DFT results

compound  symmetry  case  theory  result  experimental value
zinc-blende aluminum nitride  -  -  r²SCAN  static dielectric constant ε$_0$ 8.0  AlN (F-43m): static permittivity = 8.07 (film, from the ellipsometric dielectric function)
O$_2$Zr$_3$  Amm2, #38  (010) surface  PBEsol  work function Φ 3.68 eV  -
Ag$_4$Ca$_3$I$_{10}$  P$\bar{1}$, #2  (001) surface  r²SCAN  IP 6.51 eV  -
LaNi$_{12}$  I4/mmm, #139  -  r²SCAN  magnetic moment 0.54 Bohr magnetons per atom  -
NiSbTi  F$\bar{4}$3m, #216  -  LDA  ρ$_{calc}$ 7.71 g/cm³; formation energy ΔE$_{cp}$ relative to the most competing phases 50 meV per atom; DOS(E$_F$) 1.07 per eV per atom  -
Ni$_2$O$_3$Zn  P$\bar{3}$m1, #164  -  HSE06  calculated smallest direct gap 3.75 eV  -
Be$_5$N$_6$Si$_2$  Cm, #8  -  HSE06  calculated band-gap energy 5.58 eV  -
Ca$_2$CuO$_6$W  P$\bar{1}$, #2  -  r2SCAN+U  heat of formation -2.51 eV per atom  -
BaCu4Al4  I4/mmm  (103) surface  r²SCAN  work function Φ 3.71 eV  -
ordered Ga$_{0.5}$Al$_{0.5}$As  P3m1, #156  (01$\bar{1}$3) surface  r2SCAN+rVV10  surface energy γ 0.99 J/m2  -
Na2AgAlSb2  P-4m2  -  PBEsol  magnetic moment 0.00 Bohr magnetons per atom  -
STe$_8$  C2, #5  -  r²SCAN  G 9 GPa; E-modulus 22 GPa  -